{"formula": "TiSiO4", "sg": "Cmmm", "xc": "PBEsol", "effective mass of electrons [m_e]": 0.82}
{"formula": "Al2GaNP2", "sg": "P3m1", "case": "at 1.5 GPa", "xc": "PBE", "frequency of the lowest Γ-point optical mode (negative values denote imaginary frequencies) [cm⁻¹]": 84.87}
{"formula": "ruthenium diselenide (RuSe2)", "sg": "Pnnm, orthorhombic", "xc": "r2SCAN+rVV10", "calculated minimum vertical band gap [eV]": 1.356}
{"formula": "ordered Cd0.125Zn0.875S", "sg": "P3m1, trigonal", "xc": "PBE", "a-axis lattice constant [Å]": 3.884, "c [Å]": 25.54, "ρ [g/cm³]": 4.115, "mean nearest-neighbour (NN) spacing [Å]": 2.365, "min. Cd–1NN distance [Å]": 2.495, "distance from Cd to its farthest first-shell neighbor [Å]": 2.549}
{"formula": "zinc blende copper(I) chloride", "xc": "PBE", "G_VRH [GPa]": 10.37, "modulus of elasticity (Hill average) [GPa]": 29.05, "elastic stiffness constant C11 [GPa]": 57.05, "elastic stiffness constant C12 [GPa]": 45.22, "elastic stiffness constant C44 [GPa]": 15.09, "experimental value": "shear modulus = 8.9 GPa, Young's modulus = 24.8 GPa, C11 = 45.5 GPa (cubic), C12 = 36.3 GPa (cubic, single crystal, 298 K), C44 = 15.35 GPa (sphalerite)"}
{"formula": "InSc2N3", "sg": "I4/mmm", "xc": "PW91", "calculated minimum vertical band gap [eV]": 0.567}
{"formula": "lithium aluminum disulfide (LiAlS2)", "sg": "P3m1, trigonal", "xc": "PBEsol", "calculated minimum vertical band gap [eV]": 1.512}
{"formula": "Pb3C2Ge", "sg": "P3m1, trigonal", "xc": "PBE+SOC", "volume [Å3/atom]": 23.5}
{"formula": "boron phosphide (BP)", "case": "two-dimensional structure", "xc": "LDA", "valence band maximum below the vacuum level [eV]": 5.40}
{"formula": "MgAu4S6", "sg": "R-3m", "xc": "PBE+rVV10L", "density of states within about 0.4 eV of the Fermi energy [states/eV per atom]": 0.424}
{"formula": "NaLiMn4S8", "sg": "F-43m", "xc": "PBEsol", "volume [Å3/atom]": 17.3}
{"formula": "ordered Na0.5Li0.5AgIn2S4", "sg": "C2, monoclinic", "case": "+1.5% biaxial strain parallel to (001)", "xc": "r2SCAN", "reciprocal of the direction-averaged inverse hole effective mass [m_e]": 0.671, "ΔE vs. the undeformed cell [meV atom⁻¹]": 2.334, "mean in-plane stress (negative in compression) [GPa]": 1.014}
{"formula": "MgTaNbO6", "sg": "P-42_1m, tetragonal", "case": "+1.5% biaxial strain parallel to (100)", "xc": "PBEsol", "c [Å]": 9.303, "ρ [g/cm³]": 6.311, "mean nearest-neighbour (NN) spacing [Å]": 1.996, "min. Mg–1NN distance [Å]": 2.081, "distance from Mg to its farthest first-shell neighbor [Å]": 2.135, "out-of-plane strain normal to (100) [%]": -1.695}
{"formula": "TiRu", "sg": "Pm-3m, cubic", "case": "lattice parameters set to ZrRu values", "xc": "r2SCAN", "calculated Eg [eV]": 0.00, "experimental value": "unstrained TiRu (B2, Pm-3m): band gap = 0 eV (a metal, no gap)"}
{"formula": "LiSbOSe", "sg": "R3m, rhombohedral", "xc": "PBE", "calculated Eg [eV]": 1.32}
{"formula": "AuMnSi", "sg": "F-43m", "xc": "PBEsol", "volume [Å3/atom]": 17.2}
{"formula": "PdNi3Si4", "sg": "Pm, monoclinic", "case": "+2.25% biaxial strain parallel to (100)", "xc": "LDA", "density of states within about 0.2 eV of the Fermi energy [states/eV per atom]": 0.324}
{"formula": "TaSn3Se8", "sg": "P2/m", "xc": "r2SCAN+D3(BJ)", "density of states within about 0.4 eV of the Fermi energy [states/eV per atom]": 0.177}
{"formula": "barium nickel tungstate (Ba2NiWO6)", "sg": "Fm-3m, cubic", "xc": "r2SCAN", "maximum local spin moment [μB]": 1.700, "experimental value": "ordered moment = 2.3 μB (perovskite, for Ni, neutron diffraction)"}
{"formula": "SrNiOTe", "sg": "Cmcm, orthorhombic", "case": "under an applied pressure of 4 GPa", "xc": "PBEsol", "volume [Å3/atom]": 19.2}
{"formula": "cubic antiperovskite Ni3ZnN", "xc": "PET-OMat-S (machine-learned potential)", "enthalpy of formation [eV per atom]": -0.17}
{"formula": "ordered Rb0.5K0.5Ag", "sg": "Fm-3m, cubic", "case": "under an applied pressure of 2 GPa", "xc": "PBEsol", "volume [Å3/atom]": 30.3}
{"formula": "V3MoNi8", "sg": "C2/m, monoclinic", "case": "[001], [010] shear strain component = +3.6%", "xc": "PBEsol", "calculated Eg [eV]": 0.00}
{"formula": "CoNiGeSi", "sg": "P2_1/m, monoclinic", "case": "-2% biaxial strain parallel to (010)", "xc": "revPBE", "volume [Å3/atom]": 12.9}
{"formula": "Sn2S3Se", "sg": "Ima2", "case": "-1% biaxial strain in the (001) plane", "xc": "PBEsol", "remark": "doubtful", "reciprocal of the direction-averaged inverse hole effective mass [m_e]": 0.785}
{"formula": "AlB2-type niobium diboride", "case": "uniaxial [1-100] strain of +1%", "xc": "PBE", "volume [Å3/atom]": 9.3}
{"formula": "ordered Zr0.25Ti0.75Si", "sg": "Pmm2, orthorhombic", "xc": "PBEsol", "remark": "doubtful", "a-axis lattice constant [Å]": 3.656, "length of lattice vector b [Å]": 7.463, "c [Å]": 4.466, "mean nearest-neighbour (NN) spacing [Å]": 2.601}
{"formula": "Mn2Ni4ZnGe", "sg": "C2/m, monoclinic", "xc": "PBEsol", "volume [Å3/atom]": 11.5}
{"formula": "Pb2NiN2", "sg": "I4/mmm, tetragonal", "case": "under an applied pressure of 12 GPa", "xc": "rev-vdW-DF2", "volume [Å3/atom]": 14.7}
{"formula": "matlockite-type SrFCl", "sg": "P4/nmm", "case": "-1.2% biaxial strain in the (001) plane", "xc": "PET-MAD-S 1.6 (machine-learned potential)", "volume [Å3/atom]": 19.7, "experimental value": "unstrained SrFCl (P4/nmm): volume = 19.74 Å³/atom (diffraction)"}
{"formula": "CrB-type calcium monosilicide", "sg": "Cmcm, orthorhombic", "xc": "MACE-MPA-0 (machine-learned potential)", "volume [Å3/atom]": 23.6, "experimental value": "volume = 24.22 Å³/atom (diffraction)"}
{"formula": "Co6ZnGeC2", "sg": "P4/mmm, tetragonal", "case": "+0.8% biaxial strain parallel to (001)", "xc": "r2SCAN", "remark": "doubtful", "density of states within about 0.2 eV of the Fermi energy [states/eV per atom]": 0.604}